Simulation summary

formula, space group, system, theory, "calculated direct gap Eg,dir [eV]", expt.
AuBr, -, two-dimensional (2D) nanosheet, PBE0@PBE, 3.815, -
HfZr3O8, Pm, +1.2% biaxial strain in the (001) plane, HSE06@PBE, 6.320, -
NaTaSO2, P4/mmm, -2% biaxial strain in the (110) plane, HSE06@PBE, 2.547, -
W3MoO12, P4, "-1.5% biaxial strain in the (001) plane, other dimensions held", DFT-PBE, 0.768, -
BeZnSnGeP4, "I-4, no. 82", -, HSE06@PBE, 1.893, -
LuNbO4, "P-4m2, no. 115", -, HSE06@PBE, 4.487, -
CaO, -, -, DFT (LDA), 3.784, "smallest direct gap = 6.88 eV (NaCl type, single crystal, 2 K, direct gap at X point)"
CaBe3O4, "P-62c, no. 190", -, DFT-HSE06, 5.369, -
CdSc2O4, "Fd-3m, no. 227", -, DFT-PBEsol, 2.651, -
B3 BeSe, -, -3.6% uniaxial strain along [111], GW (G0W0@LDA), 5.318, "unstrained BeSe (zincblende, F-43m): smallest direct gap = 5.5 eV (direct gap at zone centre)"
orthorhombic ZnGeN2, "Pna21, no. 33", -, DFT-PBE, 1.644, "band gap = 3.2 eV (powder, diffuse reflectance at room temperature)"
LiAgCl2, "R-3m, no. 166", -3% uniaxial strain along [0001], DFT-PBEsol, 2.908, -
Y2InGaO6, P-6m2, at 16 GPa, GW (G0W0@PBE), 4.779, -
Cs2CuInCl6, "P-3m1, no. 164", -, PBE0, 3.720, -
ZrWO5, "Pmm2, no. 25", at 10 GPa, HSE06@PBE, 2.643, -
InGaAlN3, P3m1, -, HSE06@PBE, 1.555, -
PbSiC2, "P3m1, no. 156", -, HSE06@PBE, 1.373, -
NbOBrI, -, "two-dimensional (2D) nanosheet, +1.5% biaxial strain in its plane", PBE0@PBE, 2.704, -
CdZnGa4O8, "F-43m, no. 216", +3% uniaxial strain along [001], DFT-PBEsol, 1.935, -
NaLiS2, "P3m1, no. 156", -1.5% biaxial strain in the (0001) plane, HSE06@PBE, 2.154, -
8H-SiC, P63mc, +0.75% biaxial strain in the (0001) plane, PBE+D2, 2.876, "unstrained SiC (cubic, F-43m): smallest direct gap = 6.0 eV (300 K)"
WZ InAs, -, -, DFT-HSE06, 0.237, "InAs (wurtzite, P63mc): band gap = 0.48 eV (nanostructure, 10 K, polarized photocurrent spectroscopy)"
AlNO4, "P21, no. 4", -, HSE06@PBE, 7.819, -
rock-salt AgBr, -, at 3 GPa, DFT-r2SCAN, 3.403, "AgBr (phase not stated) at ambient pressure: smallest direct gap = 4.44 eV (4.2 K, exciton peak plus binding energy, optical absorption)"
KScSn2O6, "P4/mmm, no. 123", -, DFT-HSE06, 3.959, -
Cs2ZnS2, Ibam, -, HSE06@PBE, 4.182, -
Mg6Sb3As, "R-3m, no. 166", -, LAK, 0.565, -
Ga3AlO6, R3, +3% biaxial strain in the (0001) plane, DFT (LDA), 2.405, "Al0.5Ga1.5O3 (alloy, monoclinic beta, C2/m): band gap = 5.15 eV (film, XPS energy loss onset)"
K3Sb, "Fm-3m, no. 225", at 2 GPa, B3LYP, 2.908, "K3Sb (α, P63/mmc) at ambient pressure: band gap = 1.1 eV"
Cd2SSe, P-4m2, -, DFT (LDA), 0.560, -
Ga2TiO5, "C2/c, no. 15", "+1.6% uniaxial strain along [010], other dimensions held", PBE0, 4.822, -
WMo3Te8, "P-6m2, no. 187", -, DFT (LDA), 0.844, -